First-principles data

In the lab, unstrained S (Fddd) shows a highest zone-centre phonon of 476.8 cm⁻¹ (vibrational spectroscopy below 20 K). Calculations on trigonal S in P3221 (sheared by +2.4% between the [1-100] and [11-20] axes) with DFT (LDA) (remark: without LO-TO splitting) yield an ω_max(Γ) of 500 1/cm.

With DD-RSH-CAM, we obtain for hexagonal KS in P63/mmc a computed Eg of 4.27 eV.

Calculations on trigonal Hg2Mg2Se3Te in P3m1 ((0001) in-plane biaxial strain of +1%) with GW (G0W0 from HSE06) yield a computed minimum direct band gap of 1.033 eV.

Calculations on orthorhombic Cu6In3Nb2Ta in Cmmm with DFT-PBEsol (remark: without LO-TO splitting) yield an ω_max(Γ) of 218 1/cm.

With DFT (r2SCAN), we obtain for HfTiCu in I4mm (+3% uniaxial strain along [100], other dimensions held) a lowest zone-center optical phonon frequency (negative if imaginary) of 131.8 1/cm.

Calculations on monoclinic Hf2N6Ti3Zr in C2/m (-1.6% uniaxial deformation along [100]) with hybrid DFT (HSE06) yield a computed Eg of 0.00 eV.

Calculations on orthorhombic KRbSe2Zn in Ima2 with N12 yield a Debye temperature from elastic constants of 171.3 K.

With DFT-PBEsol, we obtain for rhombohedral Pb4SSeTe2 in R3m (remark: without LO-TO splitting) an ω_max(Γ) of 240 1/cm.

With DFT-PBEsol, we obtain for tetragonal Co2FeIn4 in I4/mmm (remark: doubtful) a density of states N(E) averaged over approximately EF ± 0.4 eV of 0.713 states/eV per atom, a DOS spin polarization near EF of -17.17 % and a largest local magnetic moment (spin contribution) of 1.639 μB.

With hybrid DFT (HSE06), we obtain for trigonal Hg2PdY3 in P-3m1 a lowest zone-center optical phonon frequency (negative if imaginary) of 29.15 1/cm.

Calculations on orthorhombic Al2Co2GaSi in Imma with DFT-PBEsol (remark: without LO-TO splitting) yield an ω_max(Γ) of 400 1/cm.

With PET-OMat-S+D3(BJ) (machine-learned potential), we obtain for Sr6ZrO8 in Fm-3m (at 2 GPa) a volume of 17.0 Å³/atom.

Calculations on rhombohedral B2Ga2InSb5 in R3m with r2SCAN+D3(BJ) (remark: doubtful: it includes the strain energy of another functional's geometry) yield a formation enthalpy of 0.22 eV per atom.

As measured, SSeZr (P-3m1) has a band gap of 1.46 eV (single crystal, n-type, approximate). Calculations on trigonal SSeZr in P3m1 with HSE06+D3(BJ) yield a computed Eg of 1.33 eV.

With hybrid DFT (HSE06), we obtain for tetragonal AlBa2 in I4/mmm a formation enthalpy of -0.10 eV per atom.

With hybrid DFT (HSE06), we obtain for cubic Na3S4Sb in P-43m a K0 of 24 GPa.

Measurements on unstrained InO4Ta (P2/c) find a highest zone-centre phonon of 829 cm⁻¹ (powder, Raman scattering). With DFT (r2SCAN), we obtain for wolframite InO4Ta in P2/c (under biaxial strain of +1% in the (001) plane, other dimensions fixed) (remark: without LO-TO splitting) an ω_max(Γ) of 801 1/cm.

Calculations on monoclinic NiPd8RuV2 in C2/m with DFT-PBEsol yield a density of states N(E) averaged over approximately EF ± 0.4 eV of 1.075 states/eV per atom.

With WC, we obtain for trigonal Ba2S3Sr in P-3m1 a lowest zone-center optical phonon frequency (negative if imaginary) of 68.98 1/cm.

With DFT-PBEsol, we obtain for rhombohedral BiI6In2Rb in R3 a formation enthalpy of -0.80 eV per atom.

Calculations on SiAsS in P-1 (+1.2% uniaxial strain along [100]) with HSE06+D3 yield a lowest zone-center optical phonon frequency (negative if imaginary) of 112.9 1/cm.

Calculations on orthorhombic Pd2Zr in Fmmm with DFT (r2SCAN) yield a cell parameter a of 4.868 Å, a b-axis length of 4.870 Å, a c of 8.690 Å, a ρ_calc of 9.803 g/cm³, a ⟨dNN⟩ of 2.814 Å and a Zr–neighbour distance averaged over the 10 closest atoms of 2.838 Å.

Calculations on tetragonal Au4HfMn in P4/mmm (under 4 GPa pressure) with DFT (r2SCAN) yield a cell parameter a of 3.455 Å, a c of 8.665 Å, a ρ_calc of 16.39 g/cm³, a ⟨dNN⟩ of 2.816 Å, a smallest first-neighbour distance of hafnium of 2.850 Å and a d_max from Hf to its first coordination shell of 2.947 Å.

With HSE12, we obtain for monoclinic IrSSn in P21/c a computed Eg of 1.25 eV.

With hybrid DFT (HSE06), we obtain for hexagonal InPd2Sr in P63/mmc (+0.5% uniaxial deformation along [11-20]) (remark: without LO-TO splitting) an ω_max(Γ) of 176 1/cm.

Calculations on RuCu in P4/nmm with hybrid DFT (HSE06) yield a computed Eg of 0.00 eV.

Calculations on trigonal HfSe10Zr4 in P-3m1 (+1% uniaxial deformation along [11-20]) with r2SCAN+rVV10 yield an average transverse strain of -0.199 %.

With DFT-PBEsol, we obtain for orthorhombic P2ScY2Zr in Immm ((001) in-plane biaxial strain of -1.6%) a volume of 19.6 Å³/atom.

In experiments on unstrained CuInS2 (chalcopyrite, I-42d), the band gap is 1.53 eV (300 K). Calculations on chalcopyrite CuInS2 in I-42d ((001) in-plane biaxial strain of +1.5%) with HSEsol yield a computed minimum direct band gap of 1.050 eV.

With HSE12s, we obtain for Pb3MoO6 in R-3 a computed Eg of 2.20 eV.

With DFT (r2SCAN), we obtain for rhombohedral Cd3MgSSe3 in R3m ((0001) in-plane biaxial strain of +2%) a volume of 27.9 Å³/atom.

Calculations on tetragonal IrLaScSr2 in P4/mmm with hybrid DFT (HSE06) yield a computed Eg of 0.00 eV.